First-principles data

La2Al3In (space group Pmm2) by DFT-PBEsol => N(E) within ~0.2 eV of EF 0.537 states/eV per atom
Y2ScInN4 (space group P2/m) by DFT (LDA) => hole effective mass (harmonic mean over directions) 0.387 m₀
Y3Sc2InN6 (space group P2/m), -1.5% uniaxial strain along [100] by HSEsol => theoretical Eg^dir 1.423 eV
α-cristobalite-like CO2 (space group P41212) by PET-OMAD-S (machine-learned potential) (remark: without LO-TO splitting) => top zone-centre optical mode 1237 cm⁻¹; vs experiment: CO2 (alpha-CO2 (cubic), Pa-3): highest zone-centre phonon 2344 cm⁻¹ (film, 65 K, infrared transmission spectroscopy)
VHI (space group P63/mmc, No. 194), at a pressure of 8 GPa by DFT-PBE => net magnetic moment μ 1.0 Bohr magnetons per atom
TiCo6Ge6 (space group P6/mmm), -3.6% biaxial strain in the (11-20) plane by DFT-PBEsol => strain along the (11-20) plane normal 2.817 %
BiMn7O12 (space group Cm) by PBE+U => mean atomic volume 11 Å³/atom
Pt2PdNiSi4 (space group Pm, No. 6), at a pressure of 15 GPa by DFT-PBE => first-shell Pt bond distance (max.) 2.813 Å, (V − V0)/V0 -7.210 %
ScAsSe2Te, ultrathin sheet, at the lattice parameters of ScSbSe2Te by DFT-r2SCAN => theoretical Eg^dir 1.347 eV
ordered CdSe0.5Te0.5 (space group R3m, No. 160), biaxially strained by +2.4% in the (0001) plane by PET-OMat-S+D3(BJ) (machine-learned potential) => energy relative to the unstrained structure 8.224 meV/atom, mean in-plane stress σ∥ (positive = tensile) 1.716 GPa
O1-nickel(IV) oxide, biaxially strained by +0.75% in the (0001) plane by DFT (LDA) (remark: without LO-TO splitting) => top zone-centre optical mode 654 cm⁻¹
scandium orthoniobate (space group P-4m2, No. 115), at a pressure of 12 GPa by DFT-PBE => theoretical Eg^dir 2.321 eV; vs experiment: ScNbO4 (monoclinic wolframite-type, P2/c) at ambient pressure: band gap 4.8 eV (powder, UV-vis diffuse reflectance)
Ni2AgSn (space group Fm-3m, No. 225) by PET-OMat-S (machine-learned potential) (remark: without LO-TO splitting) => top zone-centre optical mode 198 cm⁻¹
CoPt2NiSi2 (space group R3m, No. 160) by DFT-r2SCAN => N(E) within ~0.2 eV of EF 0.615 states/eV per atom
Co2SO6 (space group P42/mnm, No. 136) by PBE+U => maximum site-projected spin moment 2.990 μ_B
Mg3CdO4 (space group Pm-3m), +2% biaxial strain in the (110) plane, other dimensions held by PET-OMAD-S (machine-learned potential) => energy relative to the unstrained structure 9.311 meV/atom, mean in-plane stress σ∥ (positive = tensile) 6.687 GPa
10H-zinc(II) sulfide (space group P63mc, No. 186) by DFT-PBEsol => me* 0.17 m₀; vs experiment: ZnS (F-43m): electron mass 0.2 m_e (infrared cyclotron resonance in pulsed fields)
ordered ReS1.5Se0.5 (space group P3m1, No. 156) by DFT (LDA) (remark: doubtful: it includes the strain energy of another functional's geometry) => formation energy from the elements -0.4 eV/atom
NaLaHf2O6 (space group Amm2, No. 38), starting from the Amm2 structure by SevenNet-l3i5 (machine-learned potential) => formation energy from the elements -3.3 eV/atom
CrTe2, sheet by RPBE => net magnetic moment μ 0.0 Bohr magnetons per atom
PdPt3Ni4Si8 (space group Pm, No. 6) by PET-OMat-S (machine-learned potential) => B0 163 GPa
Y2GeSiO7 (space group C2/m) by DFT-PBE (remark: doubtful) => hole effective mass (harmonic mean over directions) 2.931 m₀
Si2CN (space group R-3m, No. 166) by PET-MAD-S 1.6 (machine-learned potential) => wavenumber of the lowest-lying optical phonon at the Brillouin zone centre (negative if imaginary) 117.0 cm⁻¹
GaIn2AsSb2 (space group P3m1, No. 156) by DFT-PBE => shear modulus (VRH average) 22.79 GPa, E_Hill 57.95 GPa, stiffness matrix element C11 75.02 GPa, stiffness matrix element C12 28.18 GPa, stiffness matrix element C13 22.24 GPa, stiffness matrix element C33 84.91 GPa
B20 manganese silicide (space group P213, No. 198), biaxially strained by +2% in the (111) plane by PET-OMat-S (machine-learned potential) => mean atomic volume 12 Å³/atom; vs experiment: unstrained MnSi (P213): volume 11.82 Å³/atom (diffraction)
GeBiInTe4 (space group P2) by DFT-PBE => mean atomic volume 35 Å³/atom
CaHgOS (space group P63mc, No. 186), biaxially strained by +1.6% in the (0001) plane by SevenNet-0 (machine-learned potential) (remark: without LO-TO splitting) => top zone-centre optical mode 460 cm⁻¹
CuPt-ordered In0.5Ga0.5P, at a pressure of 4.5 GPa by GFN1-xTB (tight binding) => mean atomic volume 23 Å³/atom
Ge4S2SeTe (space group Pm) by MS2 => theoretical bandgap 0.5 eV
CuNiF4 (space group Cmmm, No. 65), -3% uniaxial deformation along [100] by PET-OMat-S (machine-learned potential) (remark: doubtful: it relaxed to a cell whose proportions differ from the given one's by over 8%) => mean atomic volume 11 Å³/atom
GaAlO3 (space group R3c, No. 161), biaxially strained by -2% in the (0001) plane by DFT-PBE (remark: doubtful) => strain along the (0001) plane normal 1.214 %
wurtzite boron monophosphide (space group P63mc, No. 186) by DFT-r2SCAN (remark: without LO-TO splitting) => top zone-centre optical mode 817 cm⁻¹; vs experiment: BP (zinc blende, F-43m): highest zone-centre phonon 794 cm⁻¹ (300 K, Raman scattering)